Simulation summary

Compound, Space group, Case, Method, Remark, Result, measured
CaMnSi, P4/nmm, -0.75% uniaxial strain along [001], r2SCAN, -, N(E) within ~0.2 eV of E_F 0.688 states/eV per atom; DOS spin polarization near E_F -43.94 %; largest on-site spin moment 2.623 Bohr magnetons, "unstrained CaMnSi (P4/nmm): ordered moment = 2.84 μB (powder, for Mn, neutron diffraction)"
AuInSbCl, R3m, at 1.5 GPa, r2SCAN, -, N(E) within ~0.2 eV of E_F 0.418 states/eV per atom; avg. Fermi velocity v_F 6.725 10⁵ m/s, -
hexagonal Co2Ge, #194, at 4.5 GPa, LDA, -, N(E) within ~0.2 eV of E_F 1.071 states/eV per atom, -
LaH2, #136, -, PBEsol, -, N(E) within ~0.2 eV of E_F 0.503 states/eV per atom; energy relative to the fluorite phase 261.8 meV atom⁻¹, -
Y4Pd4GaBi, P4/m, -, WC, doubtful, N(E) within ~0.2 eV of E_F 0.578 states/eV per atom, -
InS, #221, -, rSCAN, -, N(E) within ~0.2 eV of E_F 0.236 states/eV per atom; avg. Fermi velocity v_F 11.21 10⁵ m/s, -
ScSbSe2Te2, P-6m2, -, LDA (VWN), -, N(E) within ~0.2 eV of E_F 0.648 states/eV per atom, -
WReSSe3, -, "nanosheet, +3% biaxial strain in its plane", WC, -, N(E) within ~0.2 eV of E_F 0.556 states/eV per atom; E_strain 19.15 meV atom⁻¹; mean normal membrane stress (tension positive) 2.981 N/m, -
tetragonal Mo2B, -, -1% biaxial strain in the (001) plane, r2SCAN, -, N(E) within ~0.2 eV of E_F 0.633 states/eV per atom; E_strain 4.169 meV atom⁻¹; ⟨σ_∥⟩ (tension positive) -5.247 GPa, -
Ti2CSn MAX phase, P63/mmc, +2.25% shear strain between [11-20] and [1-100], PBE, "doubtful: the k-mesh, or the interpolation on it, may be too coarse", N(E) within ~0.2 eV of E_F 0.488 states/eV per atom, -
TaTeSe, -, "nanosheet, +2.4% uniaxial strain in its plane, at right angles to a shortest lattice vector", r2SCAN+rVV10, -, N(E) within ~0.2 eV of E_F 0.854 states/eV per atom; E_strain 5.345 meV atom⁻¹; uniaxial stress (tension positive) 2.027 N/m, -
LaNi2Ge2, #139, -, LAK, -, N(E) within ~0.2 eV of E_F 0.762 states/eV per atom, -